DFT results

- GeSb2Se2Te2 (Imm2): PBE volume 30.6 Å³/atom
- ordered MgPbSe$_{0.5}$Te$_{1.5}$ (Fmm2, #42): PET-OMAD-S (machine-learned potential) volume 37.5 Å³/atom
- InGa2AlSb4 (Pm): PET-OMat-S (machine-learned potential) volume 31.7 Å³/atom
- RuCo$_{2}$NiSi$_{8}$ (P2/m, #10), ε$_{biax}$ = -1.2% in the (100) plane: PBE volume 13.4 Å³/atom
- YAgTe$_{2}$ (P$\bar{4}$2$_{1}$m, #113): MACE-MPA-0 (machine-learned potential) volume 29.9 Å³/atom
- Ti$_{4}$Nb$_{2}$C$_{3}$N$_{3}$ (Pm, #6), ε$_{biax}$ = +1.6% in the (001) plane: PBEsol volume 10.2 Å³/atom
- CsNa$_{2}$CuTe$_{2}$ (P4mm, #99): PET-MAD-S 1.6+D3(BJ) (machine-learned potential) volume 35.5 Å³/atom
- BaSrHf2O6 (P4/mmm), P4/mmm order with 67% unlike pairs: PET-OMAD-S+D3(BJ) (machine-learned potential) volume 13.8 Å³/atom
- InTeI (P21/c): PBE+D3(BJ) volume 35.2 Å³/atom; vs experimental value: volume = 38.96 Å³/atom (diffraction)
- Pb$_{3}$Ti$_{2}$SnO$_{9}$ (Cm, #8), ε$_{biax}$ = +0.75% in the (001) plane: PBE volume 14.8 Å³/atom
- ordered Hf$_{0.5}$Zr$_{0.5}$CuSi$_{2}$ (P4mm, #99): PBE volume 15.5 Å³/atom
- Li$_{2}$MnCoAs$_{2}$ (P$\bar{4}$m2, #115), ε$_{biax}$ = -1.2% in the (001) plane: PBE (remark: doubtful) volume 15.0 Å³/atom
- ordered Ge$_{0.25}$Sn$_{0.75}$S$_{1.25}$Se$_{0.75}$ (Pm, #6), ε$_{biax}$ = -0.8% in the (001) plane: PBE+D3(BJ) volume 22.6 Å³/atom
- TiAl$_{3}$N$_{4}$ (Pm, #6): PBEsol volume 10.9 Å³/atom
- YSc$_{2}$In$_{2}$N$_{5}$ (R$\bar{3}$m, #166): PET-OMAD-S (machine-learned potential) volume 12.3 Å³/atom
- HfSSe (R3m, #160): r2SCAN+rVV10 volume 23.6 Å³/atom
- tetragonal HfH$_{2}$: PBE volume 8.7 Å³/atom; vs experimental value: volume = 8.79 Å³/atom (diffraction)
- Ti$_{2}$SiTe$_{6}$ (C2/m, #12), ε$_{biax}$ = +1% in the (001) plane: rev-vdW-DF2 volume 28.4 Å³/atom
- BiYO$_{2}$Te (I4mm, #107): PBE volume 20.3 Å³/atom
- GeSi3C6 (Cm): PBE volume 9.9 Å³/atom
- Pb$_{3}$ZrTi$_{2}$O$_{9}$ (Pmm2, #25): LDA volume 12.9 Å³/atom
- Li$_{13}$Sn$_{5}$ (P$\bar{3}$m1, #164), P = 3 GPa: r2SCAN+D3(BJ)-ATM volume 16.2 Å³/atom; vs experimental value: Li13Sn5 (P-3m1) at ambient pressure: volume = 18.20 Å³/atom (diffraction)
- low quartz (SiO$_{2}$), ε$_{biax}$ = +1% in the (0001) plane: PBEsol volume 13.1 Å³/atom; vs experimental value: unstrained SiO2 (P3221): volume = 13.03 Å³/atom (diffraction)
- Ag2MgGeS4 (I-4): PBE+D3(BJ) volume 22.2 Å³/atom
- PdNiSi4 (R-3m), at 2.5 GPa: PBEsol volume 14.3 Å³/atom
- La3Pt (P63/mmc): PBEsol volume 27.5 Å³/atom
- gray tin (Sn), P = 6 GPa: PET-OMAD-S (machine-learned potential) volume 31.1 Å³/atom; vs experimental value: Sn (Fd-3m) at ambient pressure: volume = 34.19 Å³/atom (diffraction)
- TiGeO4 (Cmmm), +0.8% biaxial strain in the (001) plane: PBE volume 10.4 Å³/atom
- Hf$_{2}$ZrSi$_{3}$N$_{8}$ (P1, #1), ε$_{biax}$ = -1% in the (010) plane: PBEsol volume 11.4 Å³/atom
- ordered GaSb$_{0.75}$P$_{0.25}$ (P$\bar{4}$3m, #215): optB88-vdW volume 28.0 Å³/atom
- ordered In$_{0.5}$Ga$_{0.5}$As$_{0.5}$Sb$_{0.5}$ (Pmm2, #25): MACE-MPA-0 (machine-learned potential) volume 29.8 Å³/atom
- Ti$_{2}$SnCN$_{2}$ (P3m1, #156): MACE-MPA-0 (machine-learned potential) volume 11.0 Å³/atom